Computed values

## Mn5B2Si [I4/mcm]
LAK results
magnetic moment: 1.26 Bohr magnetons per atom
expt.: saturation moment per atom 0.7662 μB (polycrystal, 5 K, SQUID magnetometry)